Computed values

CuTi in P-6m2, hexagonal, at 2.5 GPa by PBEsol => mean atomic volume 13 Å^3/atom; vs experiment: CuTi (P4/mmm) at ambient pressure: volume 14.08 Å³/atom (diffraction)
NiPd2PtSi4 in Pm, monoclinic, +3% (001) biaxial strain by PBEsol => mean atomic volume 14 Å^3/atom
Pb3ZrTi2O9 in P4/mmm by MACE-MPA-0 (machine-learned potential) => mean atomic volume 13 Å^3/atom
Ga2In2PSb3 in P3m1, trigonal by PET-OMAD-S (machine-learned potential) => mean atomic volume 29 Å^3/atom
N5Sc3Y2 in R-3m, rhombohedral, ε_[0001] = -1%, uniaxial by PET-OMAD-S (machine-learned potential) => mean atomic volume 12 Å^3/atom
CuFe6Pt in P4/mmm, tetragonal by PET-OMat-S (machine-learned potential) => mean atomic volume 12 Å^3/atom
Sc2InAl2N5 in R-3m, -1.2% biaxial strain in the (11-20) plane by PBE => mean atomic volume 10 Å^3/atom
NiSi2 in Fm-3m, -1.6% uniaxial strain along [001] by LDA => mean atomic volume 13 Å^3/atom; vs experiment: unstrained NiSi2 (Fm-3m): volume 13.17 Å³/atom (diffraction)
CdMnO2 in C2/m, monoclinic, ε_[100] = -0.8%, uniaxial by PBE => mean atomic volume 12 Å^3/atom
violarite (FeNi2S4) in Fd-3m, cubic, +0.75% (111) biaxial strain by PBEsol => mean atomic volume 14 Å^3/atom; vs experiment: unstrained FeNi2S4 (Fd-3m): volume 15.14 Å³/atom (diffraction)
fcc Ag, ε_[110] = -1.5%, uniaxial by PBEsol => mean atomic volume 17 Å^3/atom; vs experiment: unstrained Ag (Fm-3m): volume 16.87 Å³/atom (diffraction)
BaCo2HfO6 in R-3c, rhombohedral by PBE+U => mean atomic volume 16 Å^3/atom